Calculated properties

Q: What does GGA-PBEsol give for In5AlP6 (Cm)?
A: The V/N is 24.5 A^3/atom.

Task: estimate the MACE-MPA-0 (machine-learned potential) result for TiNb2Mo3Co7 (R3m).
Answer: C44 67.41 GPa, νH 0.320, aggregate compressional wave velocity VP 5.645 km/s, transverse acoustic velocity vT in polycrystalline form 2.907 km/s and Debye temperature from elastic wave velocities 411.1 K

Q: What does GLLB-SC give for monoclinic Al2B3N4P (Cm, monoclinic)?
A: The calculated bandgap is 0.76 eV.

Q: What does HSE06@PBE give for hexagonal boron nitride (P-6m2, hexagonal) (under biaxial strain of +3% in the (0001) plane, other dimensions fixed)?
A: The calculated direct gap Eg,dir is 5.582 eV.
As measured, BN (hexagonal layered, P63/mmc) has a smallest direct gap of 6.36 eV (film, 300 K, photocurrent excitation spectroscopy).

Task: estimate the PBE+D3(BJ) result for monoclinic GaSb3Te6 (Cm, monoclinic).
Answer: density ρ 6.540 g/cm3, mean nearest-neighbour distance 2.905 Å, a-axis length 7.306 Å, b-axis length 4.244 Å, unit-cell parameter c 19.70 Å and interaxial angle β in the conventional cell 93.84 °

Task: estimate the DFT-LDA result for cubic CoPtAl (F-43m, cubic).
Answer: magnetic moment per atom 0.56 μB/atom

Q: What does r²SCAN give for Pd3Nb2Se8 (Pbam)?
A: The V/N is 23.4 A^3/atom.

Q: What does MS2 give for Cs2AlGaS4 (C2) (+1.2% biaxial strain in the (001) plane) (remark: doubtful)?
A: The harmonic average of the effective mass of holes over crystal directions is 2.749 m_0.

Q: What does Stillinger-Weber (force field) give for Cd4HgSe5 (I-4m2)?
A: The C44 is 32.61 GPa, the νH is 0.273, the aggregate compressional wave velocity VP is 3.817 km/s, the transverse acoustic velocity vT in polycrystalline form is 2.132 km/s and the Debye temperature from elastic wave velocities is 233.4 K.

Task: estimate the PBE+U result for Cr6OsO12 (R-3).
Answer: a-axis length 9.164 Å and unit-cell parameter c 8.260 Å

Q: What does rSCAN give for a free-standing 2D crystal of WMoSe4?
A: The conduction band minimum below the vacuum level is 3.95 eV.

Q: What does r²SCAN give for a free-standing 2D crystal of germanium monosulfide (remark: doubtful: it relaxed to a cell whose proportions differ from the given one's by over 8%)?
A: The harmonic average of the effective mass of holes over crystal directions is 0.645 m_0.

Q: What does PET-OMAD-S (machine-learned potential) give for trigonal HfSi3C4 (P3m1, trigonal) (pressurized to 20 GPa)?
A: The V/N is 10.6 A^3/atom.

Q: What does SevenNet-l3i5+D3(BJ) (machine-learned potential) give for rhombohedral tin dioxide (R32, rhombohedral)?
A: The V/N is 26.8 A^3/atom.
Experiment gives SnO2 (P42/mnm) a volume of 11.91 Å³/atom (diffraction).

Q: What does PET-OMat-S (machine-learned potential) give for orthorhombic Pb2HfSnO6 (Pmm2, orthorhombic) (+1% biaxial strain parallel to (010))?
A: The V/N is 14.6 A^3/atom.

Task: estimate the GGA-PBEsol result for tetragonal TaVO5 (I4mm, tetragonal) (remark: doubtful: the gap is so narrow that the bands may be crossed or inverted).
Answer: calculated bandgap 0.10 eV

Task: estimate the SCAN result for a free-standing 2D crystal of indium monosulfide (cell parameters taken from InSe).
Answer: IP 6.39 eV

Q: What does GGA-PBE give for tetragonal Hf2HF (P-4m2, tetragonal) (pressurized to 6 GPa) (remark: doubtful)?
A: The unit-cell parameter c is 5.260 Å.

Q: What does r²SCAN give for trigonal CdZnSe2 (P3m1, trigonal)?
A: The harmonic average of the effective mass of holes over crystal directions is 0.302 m_0.

Task: estimate the PET-OMat-S (machine-learned potential) result for monoclinic InGaN2 (Cm, monoclinic) (under uniaxial strain of +3% in the [100] direction).
Answer: V/N 14.0 A^3/atom

Q: What does GGA-PBEsol give for rhombohedral Zn2SSe (R3m, rhombohedral)?
A: The VRH shear modulus G is 31.50 GPa, the E_VRH is 82.36 GPa and the energy relative to the Cm phase is 5.36 meV per atom.

Q: What does GW (G0W0 from PBE) give for hexagonal WMoTe4 (P-6m2, hexagonal) (+3% biaxial strain parallel to (0001))?
A: The calculated bandgap is 0.77 eV.

Q: What does AM05 give for hexagonal TaNbC2 (P-6, hexagonal)?
A: The N(E) within ~0.4 eV of EF is 0.543 states/eV per atom.

Task: estimate the GGA-PBEsol result for Y6InGaC2 (Fm-3m) (on the lattice of Y6AlGaC2).
Answer: bulk modulus 86 GPa